SrTiO₃ (strontium titanate) (space group P4mm), at 15 GPa by GW (G0W0 from LDA) → theoretical smallest direct gap 3.901 eV [measured: SrTiO3 (cubic perovskite, Pm-3m) at ambient pressure: smallest direct gap = 3.75 eV (Γ-Γ)]
LaAgOS (lanthanum silver oxysulfide) (space group P3m1), at 0.5 GPa by PBEsol → lattice constant a 4.128 Å, lattice constant c 5.769 Å, density 5.751 g/cm³, mean distance to the nearest neighbour 2.389 Å, shortest distance from Ag to its first shell of neighbours 2.395 Å, longest distance from Ag to its first shell of neighbours 2.656 Å [measured: LaAgOS (P4/nmm) at ambient pressure: density = 6.3 g/cm³ (directly measured, not from X-ray cell, measured density)]
YScAl₂O₆ (space group Imm2) by SevenNet-l3i5 (machine-learned potential) → lowest optical phonon at the zone centre (negative if imaginary) -49.31 cm⁻¹
ZrMoCSn (space group Pmm2) by LDA → density of states within about 0.2 eV of the Fermi level 0.896 states/eV per atom, mean Fermi velocity 3.036 10⁵ m/s
Co₂GaAl₂ (space group P3m1) by PBEsol → density of states within about 0.2 eV of the Fermi level 0.796 states/eV per atom
PbBi₂ZrO₆ (space group R32), at 6 GPa by r2SCAN → lattice constant a 6.113 Å, lattice constant c 14.37 Å, density 8.705 g/cm³, mean distance to the nearest neighbour 2.137 Å, mean distance from the Zr site to its 3 nearest neighbours 1.940 Å
AlInGa2Zn2O8 (space group Pm), -1.5% uniaxial strain along [100] by PBEsol → longest distance from O to its first shell of neighbours 2.219 Å, mean transverse strain 0.565 %
LaCr4Cu3O12 (space group Immm) by PBE+U → volume 10.3 Å³ per atom
Mo₃CrS₄Se₄ (space group P3m1), ε_[112̄0] = -0.8%, uniaxial by rVV10 → energy relative to the unstrained cell 0.697 meV/atom, uniaxial stress, positive in tension -1.399 GPa
HgZnS₂ (space group P6₃mc), [112̄0] axis strained by +2.4%, remaining dimensions unchanged by HSE06@PBE → theoretical band gap 1.30 eV
Ti₂NiCN₂ (space group P3m1) by optB88-vdW → theoretical band gap 0.00 eV
Hf2VC3 (space group C2/m), +2% uniaxial strain along [010] by PBE → density of states within about 0.4 eV of the Fermi level 0.384 states/eV per atom, energy relative to the unstrained cell 5.982 meV/atom, uniaxial stress, positive in tension 8.214 GPa
TeSe5 (space group C2) by GW (G0W0 from PBE) → theoretical band gap 1.29 eV
WZ aluminum arsenide by PBE+D4 → volume 22.8 Å³ per atom [measured: AlAs (F-43m): volume = 22.67 Å³/atom (diffraction)]
EuH2 (space group Fm-3m) by MACE-MPA-0 (machine-learned potential) → energy relative to the Pnma structure -4.67 meV/atom
ZrMo₃Fe₃Si₆ (space group Cmm2) by PBE (remark: not the ground state) → longest distance from Fe to its first shell of neighbours 2.709 Å
TiPtTe₄ (space group P2/m) by PBE → density of states within about 0.2 eV of the Fermi level 0.547 states/eV per atom, spin polarisation near the Fermi level 26.06 %, largest spin moment on one atom 0.288 μB
Bi2TeSe (space group P3m1), +1% biaxial strain in the (0001) plane by PBE+D3(BJ) → energy relative to the unstrained cell 1.372 meV/atom, mean in-plane stress, positive in tension 0.691 GPa
wurtzite cadmium oxide by PBEsol → lowest optical phonon at the zone centre (negative if imaginary) 54.65 cm⁻¹
IrNiGeSi (space group P2₁/m) by PBE → density of states within about 0.2 eV of the Fermi level 0.296 states/eV per atom
MoReS₄ (space group P6̄m2) by rev-vdW-DF2 → density of states within about 0.2 eV of the Fermi level 0.591 states/eV per atom, spin polarisation near the Fermi level 8.93 %, largest spin moment on one atom 0.239 μB
Sr₂PdO₃ (space group Immm) by PBE → lattice constant a 3.586 Å, lattice constant b 4.032 Å, lattice constant c 12.89 Å, density 5.876 g/cm³, mean distance to the nearest neighbour 2.189 Å, shortest distance from O to its first shell of neighbours 2.016 Å [measured: a = 3.534, b = 3.982, c = 12.841 Å (single crystal, 296 K, single-crystal X-ray diffraction, on the paper's own axes), density = 6.06 g/cm³ (X-ray density, X-ray powder diffraction)]
AlGaAs₂ (space group P4̄m2), -1.6% (001) biaxial strain by PBE → theoretical band gap 0.90 eV
LiGeTaO5 (space group C2/c) by PBEsol → theoretical band gap 3.80 eV